formula  space group  system  theory  remark  result  lab value
silver iodide (AgI)  Fm-3m  (110) facet, 10.6 Å slab  DFT-LDA  -  electron affinity 4.62 eV  -
ScAl$_{2}$InN$_{4}$  Cmmm  -  GGA-PBE  -  density 5.284 g/cm³; mean distance to the nearest neighbour 2.179 Å; lattice constant a 6.195 Å; lattice constant b 8.769 Å; lattice constant c 3.121 Å; mean distance from Sc to its 6 nearest neighbours 2.165 Å  -
B1 rubidium bromide(110) surface  -  19.4 Å slab  GGA-PBEsol  -  electron affinity 1.71 eV  -
BaNi$_{2}$As$_{2}$(001) surface  C2/m  3.9 Å slab  GGA-PBE  -  work function 4.36 eV  -
Ta$_{3}$NbN$_{4}$O$_{4}$  Cm  carbon incorporated on the nitrogen sublattice (next to 1 Nb and 1 Ta), 25% C doping  DFT-LDA  -  net spin moment of the cell 0.913 μB; largest spin moment on one atom 0.235 μB  -
zirconium disilicide (ZrSi$_{2}$)  Fddd  (110) facet, 6.6 Å slab  GGA-PBE  -  work function 3.88 eV  ZrSi2 (Cmcm): work function = 3.9 eV
Sr$_{2}$AsF  P4/mmm  tellurium incorporated on the arsenic sublattice, biaxially strained by -3% in the ordered crystal's own (001) plane, 1 out of 8  PBE+D3(BJ)  doubtful: it includes the strain energy of another functional's geometry  substitution energy 0.17 eV  -
rock-salt scandium nitride(001) surface  Fm-3m  18.1 Å slab  rev-vdW-DF2  doubtful: it includes the strain energy of another functional's geometry  surface energy 1.50 J/m²  -
niobium diselenide (NbSe$_{2}$)  P6$_{3}$/mmc  -  r2SCAN+rVV10  -  energy of formation -0.97 eV per atom  -
fluorite-type cobalt disilicide  Fm-3m  neutral vacancy on the silicon sublattice, 24-atom simulation cell, Co-rich chemical potentials  GGA-PBEsol  doubtful: it includes the strain energy of another functional's geometry  defect formation energy 2.07 eV  -
Ta$_{3}$CrTe$_{8}$  -  freestanding sheet  GGA-PBE  not the ground state  density of states within about 0.4 eV of the Fermi level 0.470 states/eV per atom; spin polarisation near the Fermi level 17.40 %; largest spin moment on one atom 3.088 μB  -
As$_{4}$P  Cm  germanium incorporated on the arsenic sublattice (site 3 of 8), 1 of 24 replaced  PBE+D3(BJ)  -  lattice constant a 13.47 Å; lattice constant b 3.708 Å; lattice constant c 9.171 Å; mean distance from the doped site to its 3 nearest neighbours 2.530 Å; change in volume per atom -0.361 %  -
Sr$_{2}$OI$_{2}$  Ibam  -  PBE+D3  doubtful: it includes the strain energy of another functional's geometry  energy of formation -2.35 eV per atom  -
Ge$_{3}$Si  Imm2  neutral silicon-on-germanium antisite defect (next to 2 Ge and 2 Si), 32-atom supercell  GGA-PBEsol  -  calculated gap between filled and empty levels 0.050 eV  -
ZrHfSi2  P21/m  (010) surface, 5.6 Å film  PET-OMAD-S (machine-learned potential)  -  surface energy 1.97 J/m²  -
CsCu$_{2}$Br$_{3}$  Cmcm  -  HSE06 hybrid DFT  -  calculated widest gap near the Fermi level 3.344 eV; calculated gap between filled and empty levels 3.344 eV  optical gap = 3.89 eV (powder, photoluminescence excitation peak at room temperature)